DFT results

Experiment gives unstrained BeSe (F-43m) an electronic permittivity of 6.1.
Q: What does PBE+D3(BJ) give for zinc-blende BeSe (uniaxial strain ε = -1.2% along [111])?
A: The lowest ω_opt(Γ) (< 0 if imaginary) is 522.2 1/cm, the mean high-frequency relative permittivity is 6.071, the directionally averaged long-wavelength refractive index is 2.464 and the optical anisotropy Δn (ne − no) is -0.010.

Task: estimate the DFT-PBE result for orthorhombic ZnIn2S2Se2 (space group Cmm2).
Answer: lowest ω_opt(Γ) (< 0 if imaginary) 60.51 1/cm

Q: What does SevenNet-l3i5 (machine-learned potential) give for tetragonal Cu2NI (space group P-4m2) (remark: doubtful: it relaxed to a cell whose proportions differ from the given one's by over 8%)?
A: The lowest ω_opt(Γ) (< 0 if imaginary) is 39.63 1/cm.

Q: What does DFT-PBE give for orthorhombic Ga2AlNP2 (space group Imm2) (at 20 GPa)?
A: The lowest ω_opt(Γ) (< 0 if imaginary) is 62.17 1/cm.

Task: estimate the PET-OMAD-S (machine-learned potential) result for tetragonal MgVOs2C4 (space group P4mm).
Answer: lowest ω_opt(Γ) (< 0 if imaginary) -181.8 1/cm

Task: estimate the Stillinger-Weber (force field) result for a 2D sheet of WMoS4 (uniaxial Δa/a0 = +3.2% at fixed transverse dimensions, with a the shortest lattice vector).
Answer: lowest ω_opt(Γ) (< 0 if imaginary) 141.2 1/cm

Q: What does DFT-PBE give for orthorhombic CrNbO4 (space group Cmmm)?
A: The lowest ω_opt(Γ) (< 0 if imaginary) is -100.4 1/cm.

Q: What does SevenNet-l3i5 (machine-learned potential) give for RuCoNiSi6 (space group P3m1)?
A: The lowest ω_opt(Γ) (< 0 if imaginary) is 79.90 1/cm.

Q: What does MACE-MPA-0 (machine-learned potential) give for InGa3AlSb5 (space group Imm2)?
A: The lowest ω_opt(Γ) (< 0 if imaginary) is 41.55 1/cm.

Q: What does MACE-MPA-0 (machine-learned potential) give for tetragonal RhPd (space group P4/mmm)?
A: The lowest ω_opt(Γ) (< 0 if imaginary) is 141.1 1/cm.

Task: estimate the SevenNet-0 (machine-learned potential) result for monoclinic Ba2SiN2Cl2 (space group C2/m).
Answer: lowest ω_opt(Γ) (< 0 if imaginary) 51.16 1/cm

Q: What does vdW-DF-cx give for 1T-PtSe2 (space group P-3m1) (at 1 GPa)?
A: The lowest ω_opt(Γ) (< 0 if imaginary) is 170.5 1/cm.

Q: What does DFT (LDA) give for C40 CrSi2 (space group P6_222)?
A: The lowest ω_opt(Γ) (< 0 if imaginary) is 208.8 1/cm.

Q: What does DFT-PBEsol give for tetragonal YScN2 (space group P4/mmm)?
A: The lowest ω_opt(Γ) (< 0 if imaginary) is -135.5 1/cm.

Q: What does DFT-PBEsol give for rhombohedral Ge2SSe (space group R-3m)?
A: The lowest ω_opt(Γ) (< 0 if imaginary) is -83.65 1/cm.

Q: What does DFT-PBE give for monoclinic Al3GaO6 (space group Cm) (+1.5% isotropic strain within the (010) plane)?
A: The lowest ω_opt(Γ) (< 0 if imaginary) is 150.9 1/cm.